rev-vdW-DF2 predicts that IBr<sub>3</sub>Cl<sub>2</sub> (C2/c) has a volume of 35.0 Å³ per atom. r2SCAN predicts that AgTaO<sub>3</sub> (F-43m) has a volume of 14.1 Å³ per atom. Experiment gives AgTaO3 (R3c) a volume of 12.10 Å³/atom (diffraction).